Simulation summary

Within DFT-LDA, GaInAs$_{2}$ (Cm) (remark: doubtful) is found to have a θ$_{D}$ from elastic constants of 280.2 K.
AlInAsSb (Pmm2) was studied in HSE06+D3(BJ), where its calculated E$_{g}$^dir equals 0.665 eV.
Within GGA-PBEsol, SnWS$_{4}$ (Imma) is found to have an a of 6.650 Å, a length of lattice vector b of 7.557 Å, a c lattice constant of 10.66 Å, a ρ$_{calc}$ of 5.342 g/cm^3, a mean nearest-neighbour (NN) spacing of 2.425 Å and a distance from sulfur to the closest atom in its first coordination shell of 2.364 Å.
KNiP3O9 (R3) (+0.75% biaxial strain in the (11-20) plane) was studied in GGA-PBE, where its largest on-site spin moment equals 1.656 Bohr magnetons, its strain energy equals 0.207 meV atom⁻¹ and its mean in-plane stress σ$_{∥}$ (positive = tensile) equals 0.605 GPa.
As measured, MnPd2Sb (Fm-3m) has a volume of 16.48 Å³/atom (diffraction). Within rSCAN, Heusler MnPd2Sb (Fm-3m) is found to have a cell volume per atom of 17 Å³ per atom.
Within DFT-LDA, RbRe2O6 (Fd-3m) (remark: doubtful: it includes the strain energy of another functional's geometry) is found to have a formation enthalpy of -2.0 eV per atom.
Within MS2, LiBC (P63/mmc) is found to have a calculated E$_{g}$^dir of 1.507 eV.
VNbO$_{5}$ (Cm) (ε$_{biax}$ = +1.6% in the (001) plane, all other strains zero) was studied in HSEsol, where its calculated E$_{g}$^dir equals 3.253 eV.
Within GGA-PBEsol, AlSc$_{4}$N$_{5}$ (R$\bar{3}$m) (biaxially strained by +2.4% in the (0001) plane) is found to have a cell volume per atom of 11 Å³ per atom.
Sn$_{3}$NiP$_{4}$ (I$\bar{4}$2m) was studied in MACE-MPA-0 (machine-learned potential), where its bulk modulus B$_{0}$ equals 68 GPa.
Ge$_{2}$STe (P4/mmm) was studied in r²SCAN (remark: doubtful: it includes the strain energy of another functional's geometry), where its formation enthalpy equals 0.0 eV per atom.
Within GGA-PBE, InBN$_{2}$ (P3m1) is found to have a CBM effective mass of 0.18 m₀.
Within PBE+U, Mo$_{2}$NbZr (P2/m) is found to have a density of states within about 0.2 eV of the Fermi energy of 1.068 states/eV per atom.
Within r²SCAN, GeSi$_{3}$O$_{8}$ (P3) (biaxially strained by -1% in the (0001) plane) is found to have a CBM effective mass of 0.60 m₀.
Sr$_{3}$In$_{3}$Si$_{2}$TaO$_{14}$ (P321) was studied in SevenNet-l3i5+D3(BJ) (machine-learned potential) (remark: without LO-TO splitting), where its highest phonon wavenumber at q = 0 (without LO–TO splitting) equals 931 cm⁻¹.
SnPb3S4 (Cmmm) (at 2 GPa) was studied in DFT-LDA, where its min. optical phonon freq. at Γ (imag. as negative) equals 42.38 cm⁻¹.
Within GGA-PBEsol, InTlNP (R3m) (at p = 6 GPa) is found to have a cell volume per atom of 20 Å³ per atom.
Experimentally, unstrained ZnTe (F-43m) has a density of 5.65 g/cm³. Experimentally, unstrained ZnTe (wurtzite, P63mc) has a = 4.31, c = 7.09 Å (298 K). Within GGA-PBEsol, wurtzite ZnTe (P63mc) (+1.5% biaxial strain in the (0001) plane) is found to have an a of 4.345 Å, a c lattice constant of 6.989 Å, a ρ$_{calc}$ of 5.609 g/cm^3, a mean nearest-neighbour (NN) spacing of 2.638 Å, a distance from tellurium to the closest atom in its first coordination shell of 2.638 Å and a maximum distance from Te to its first-shell neighbors of 2.651 Å.
Measurements on Ti2N (P42/mnm) at ambient pressure find a volume of 12.37 Å³/atom (diffraction). Within PET-MAD-S 1.6 (machine-learned potential), epsilon-Ti2N (P42/mnm) (at 4 GPa) is found to have a cell volume per atom of 12 Å³ per atom.
SnMo$_{2}$TiS$_{8}$ (C2/m) was studied in BLYP, where its calculated band gap equals 0.0 eV.
Within GGA-PBE, InSc$_{3}$N$_{4}$ (P$\bar{4}$3m) (biaxially strained by -0.5% in the (111) plane) is found to have an a of 4.920 Å, a ρ$_{calc}$ of 4.261 g/cm^3, a mean nearest-neighbour (NN) spacing of 2.119 Å, a distance from nitrogen to the closest atom in its first coordination shell of 2.108 Å, a maximum distance from N to its first-shell neighbors of 2.197 Å and a strain along the (111) plane normal of 0.405 %.
Within PET-OMAD-S (machine-learned potential), CuAg$_{2}$Sb (Pmn2$_{1}$) (remark: without LO-TO splitting) is found to have a highest phonon wavenumber at q = 0 (without LO–TO splitting) of 168 cm⁻¹.
AlLuO$_{3}$ (R$\bar{3}$c) was studied in GGA-PBE, where its min. optical phonon freq. at Γ (imag. as negative) equals -89.85 cm⁻¹.
Within PBE+rVV10L, SnVS$_{3}$Se (P3m1) (remark: doubtful: it includes the strain energy of another functional's geometry) is found to have a formation enthalpy of -0.6 eV per atom.